DFT results

Within DFT (PBEsol), rhombohedral intermetallic NiMn (R-3m, rhombohedral) is found to have a near-Fermi-level density of states (DOS, window half-width ≈ 0.2 eV) of 1.565 states/eV per atom and a ⟨vF⟩ of 2.918 10⁵ m/s.
When unstrained WO3 (P21/c) is measured, the smallest direct gap is 3.5 eV (direct optical gap, photoelectrochemical). Within WC, alpha-tungsten trioxide (P4/nmm, tetragonal) (-3% (110) biaxial strain) is found to have a calculated Eg^dir of 0.600 eV.
Within DFT (LDA), rhombohedral intermetallic FeCo (R-3m, rhombohedral) (remark: doubtful: it includes the strain energy of another functional's geometry) is found to have an enthalpy of formation of 0.2 eV/atom.
AgNaO (P4/mmm) was studied in DFT (PBEsol), where its bulk modulus equals 61 GPa.
monoclinic As₄Co₃Ni₃P₂ (Cm, monoclinic) was studied in DFT (PBEsol), where its minimum first-shell coordination distance d_min of As equals 2.254 angstrom and its maximum distance from As to its first-shell neighbors equals 2.468 angstrom.
Within Stillinger-Weber (force field), monoclinic Cd₃SeTe₂ (Cm, monoclinic) is found to have an atomic volume of 32 Å³/atom.
Within optB86b-vdW, TiMo4Cr3N8 (P3m1) (at 6 GPa) is found to have a near-Fermi-level density of states (DOS, window half-width ≈ 0.4 eV) of 0.555 states/eV per atom.
Ba2AsTaO6 (P4/mmm) was studied in MACE-MPA-0 (machine-learned potential), where its minimum optical phonon frequency ω_min at the Γ point (imaginary modes negative) equals -406.9 1/cm.
Experiment gives Cu (Fm-3m) a volume of 11.81 Å³/atom (diffraction). Within DFT (PBE), fcc copper is found to have an atomic volume of 12 Å³/atom.
Within PET-MAD-S 1.6 (machine-learned potential), B3Al3N5P (P3m1) (remark: without LO-TO splitting) is found to have a highest-frequency Γ mode without LO–TO splitting of 1192 1/cm.
hexagonal intermetallic Hf₂Zr₃Pb (P-6m2, hexagonal) was studied in DFT (PBEsol), where its crystal density equals 10.22 g/cm3, its mean distance to the closest neighbouring atom equals 3.105 angstrom, its lattice parameter a equals 3.231 angstrom, its c lattice constant equals 15.05 angstrom and its ⟨dNN⟩ (Pb site, 12-fold coordination) equals 3.201 angstrom.
Within HSE06@PBE, InPO4 (P3121) (+1.5% shear strain between [1-100] and [11-20]) is found to have a calculated Eg^dir of 5.102 eV.